Calculated properties

Formula, Symmetry, System, Functional, Remark, Result, experiment
Ru6In5Sn, Cmmm, +2% isotropic strain within the (001) plane, r²SCAN, -, unit cell dimension a 4.624 Å; unit-cell edge length b 13.88 Å; length of lattice vector c 6.288 Å; volumetric mass density 10.69 g/cc; average nearest-neighbor distance ⟨dNN⟩ 2.774 Å; shortest Sn nearest-neighbour distance 2.758 Å, -
SrCaMn8As4, P2/m, -, r²SCAN, "doubtful: the cells may be in different spin or electronic states, so their differences needn't come from the stated change", unit cell dimension a 7.517 Å; unit-cell edge length b 4.143 Å; length of lattice vector c 8.309 Å; volumetric mass density 5.767 g/cc; average nearest-neighbor distance ⟨dNN⟩ 2.590 Å; angle between the a and c axes of the conventional cell 105.3 °, -
hexagonal Laves phase Mn2Co3Ge, P63/mmc, -1% biaxial strain in the (11-20) plane, r²SCAN, -, unit cell dimension a 4.742 Å; length of lattice vector c 7.715 Å; volumetric mass density 7.877 g/cc; average nearest-neighbor distance ⟨dNN⟩ 2.450 Å; shortest Mn nearest-neighbour distance 2.747 Å; maximum first-shell bond length around manganese 2.957 Å, "unstrained Mn2Co3Ge (λ1, MgZn2 type, P63/mmc): a = 4.803, c = 7.739 Å"
Ag2Cr2SnS6, C2/m, C2/m order with 33% unlike pairs, r²SCAN, -, unit cell dimension a 6.207 Å; unit-cell edge length b 10.77 Å, -
Mg4La4N4SO3, Cm, -, HSE06, -, unit cell dimension a 11.62 Å; unit-cell edge length b 7.686 Å; length of lattice vector c 8.272 Å; volumetric mass density 4.683 g/cc; average nearest-neighbor distance ⟨dNN⟩ 2.140 Å; angle between the a and c axes of the conventional cell 130.7 °, -
CaAuGa6, P4/mmm, at p = 5 GPa, r²SCAN, -, unit cell dimension a 4.201 Å; length of lattice vector c 8.268 Å; volumetric mass density 7.458 g/cc; average nearest-neighbor distance ⟨dNN⟩ 2.591 Å, -
gallium(II) sulfide, R-3m, at p = 2 GPa, HSE06+D3, -, unit cell dimension a 3.552 Å; length of lattice vector c 22.63 Å; volumetric mass density 4.101 g/cc; average nearest-neighbor distance ⟨dNN⟩ 2.312 Å; shortest Ga nearest-neighbour distance 2.312 Å; maximum first-shell bond length around gallium 2.430 Å, "GaS (3-layer polytype, R-3m) at ambient pressure: a = 3.605, c = 23.45 Å (powder X-ray diffraction); GaS (hexagonal, P63/mmc) at ambient pressure: density 3.75 g/cm³"
W2MoSe4Te2, P3m1, -0.75% isotropic strain within the (0001) plane, HSE06+D3, -, unit cell dimension a 3.309 Å; length of lattice vector c 20.94 Å; volumetric mass density 8.657 g/cc; average nearest-neighbor distance ⟨dNN⟩ 2.571 Å; shortest Mo nearest-neighbour distance 2.668 Å; maximum first-shell bond length around molybdenum 2.668 Å, -